With GGA-PBEsol, we obtain for Fe₅Si₂B (I4/mcm) a modulus of rigidity (G) of 121 GPa and a modulus of elasticity in tension of 305 GPa.
Calculations on Rb₂Se₂S (Cmc2₁) with r²SCAN+rVV10 yield a modulus of rigidity (G) of 9 GPa and a modulus of elasticity in tension of 22 GPa.
Calculations on CuBi₃ intermetallic (R-3m) with r²SCAN+rVV10 yield a modulus of rigidity (G) of 20 GPa and a modulus of elasticity in tension of 55 GPa.
With r²SCAN, we obtain for Ta₂WOs intermetallic (Fm-3m) a modulus of rigidity (G) of 145 GPa and a modulus of elasticity in tension of 373 GPa.
With r²SCAN, we obtain for Zr₅Sb₃As (P6₃/mcm) a modulus of rigidity (G) of 57 GPa and a modulus of elasticity in tension of 148 GPa.
Calculations on lithium hafnium nitride (LiHf₄N₅) (I4/m) with r²SCAN yield a modulus of rigidity (G) of 178 GPa and a modulus of elasticity in tension of 430 GPa.
With LDA, we obtain for lead indium oxide (PbInO₂) (R-3m) a modulus of rigidity (G) of 38 GPa and a modulus of elasticity in tension of 102 GPa.
Calculations on yttrium cobalt silicide (Y₃Co₃Si₇) (Amm2) with r²SCAN yield a modulus of rigidity (G) of 64 GPa and a modulus of elasticity in tension of 166 GPa.
With r²SCAN+rVV10, we obtain for Sc2Nb3Si3 (Amm2) a modulus of rigidity (G) of 94 GPa and a modulus of elasticity in tension of 234 GPa.
Calculations on La₅PTe₄ (I4/mmm) with r²SCAN+rVV10 yield a modulus of rigidity (G) of 30 GPa and a modulus of elasticity in tension of 78 GPa.
Calculations on Ti₄Co₃Ni₉ intermetallic (P-6m2) with r²SCAN yield a modulus of rigidity (G) of 101 GPa and a modulus of elasticity in tension of 259 GPa.
Calculations on bismuth zinc oxide (Bi₂ZnO₄) (P4/ncc) with r²SCAN yield a modulus of rigidity (G) of 18 GPa and a modulus of elasticity in tension of 49 GPa.
Calculations on holmium manganese germanide (HoMn₆Ge₆) (P6/mmm) with r²SCAN yield a modulus of rigidity (G) of 98 GPa and a modulus of elasticity in tension of 237 GPa.
With r²SCAN, we obtain for Co28Al (I-43m) a modulus of rigidity (G) of 69 GPa and a modulus of elasticity in tension of 187 GPa.
Calculations on Ca₂Cu₂Ag intermetallic (Cmmm) with r²SCAN yield a modulus of rigidity (G) of 19 GPa and a modulus of elasticity in tension of 50 GPa.
With r²SCAN+rVV10, we obtain for Hg₃TeS₂ (C2) a modulus of rigidity (G) of 13 GPa and a modulus of elasticity in tension of 33 GPa.
Calculations on Ta₁₁Ir₄ intermetallic (P4₂/mnm) with GGA-PBEsol yield a modulus of rigidity (G) of 115 GPa and a modulus of elasticity in tension of 302 GPa.
Calculations on Ge2AsTe6 (C2/c) with r²SCAN+rVV10 yield a modulus of rigidity (G) of 14 GPa and a modulus of elasticity in tension of 37 GPa.
With r²SCAN+U, we obtain for TiNbSbO₆ (P-1) a modulus of rigidity (G) of 64 GPa and a modulus of elasticity in tension of 161 GPa.
Calculations on K₃SbSe₄ (I-43m) with r²SCAN+rVV10 yield a modulus of rigidity (G) of 4 GPa and a modulus of elasticity in tension of 11 GPa.
With r²SCAN+U, we obtain for BiNi2BP2O10 (P21/m) a modulus of rigidity (G) of 65 GPa and a modulus of elasticity in tension of 166 GPa.
Calculations on scandium rhenium carbide (Sc₅Re₂C₇) (Cmmm) with r²SCAN yield a modulus of rigidity (G) of 118 GPa and a modulus of elasticity in tension of 293 GPa.
With r²SCAN, we obtain for orthorhombic MgSiN₂ a modulus of rigidity (G) of 114 GPa and a modulus of elasticity in tension of 284 GPa. Experimentally, MgSiN2 (Pna21) has a shear modulus of 113 GPa (powder) and a Young's modulus of 281 GPa (ceramic).
Calculations on In₂AsS (P4/mmm) with r²SCAN yield a modulus of rigidity (G) of 41 GPa and a modulus of elasticity in tension of 103 GPa.
Calculations on Y2Hf2N3 (C2/m) with GGA-PBEsol yield a modulus of rigidity (G) of 113 GPa and a modulus of elasticity in tension of 276 GPa.
With r²SCAN, we obtain for tantalum niobium sulfide (Ta₂NbS₆) (C2/m) a modulus of rigidity (G) of 21 GPa and a modulus of elasticity in tension of 52 GPa.
Calculations on Ti₄BN₂ (Cmcm) with GGA-PBEsol yield a modulus of rigidity (G) of 143 GPa and a modulus of elasticity in tension of 357 GPa.
Calculations on sulfospurrite (Ca₅Si₂O₈(SO₄)) with r²SCAN yield a modulus of rigidity (G) of 41 GPa and a modulus of elasticity in tension of 104 GPa.
With LDA, we obtain for yttrium tantalum nitride (YTa₃N₆) (P2₁/m) a modulus of rigidity (G) of 129 GPa and a modulus of elasticity in tension of 335 GPa.
With r²SCAN, we obtain for MgGa2Te4 (I-4) a modulus of rigidity (G) of 17 GPa and a modulus of elasticity in tension of 42 GPa.
Calculations on Cs2Te3 (Cmc21) with r²SCAN+rVV10 yield a modulus of rigidity (G) of 8 GPa and a modulus of elasticity in tension of 20 GPa.
With r²SCAN, we obtain for titanium niobium oxide (TiNbO₄) (Cmmm) a modulus of rigidity (G) of 101 GPa and a modulus of elasticity in tension of 264 GPa.